Benchmark for C16H16N2O2 (P-1)

Volume
- expt.: 9.55 Å³/atom (293 K, diffraction)
- calculated, r2SCAN+rVV10: 8.76 Å³/atom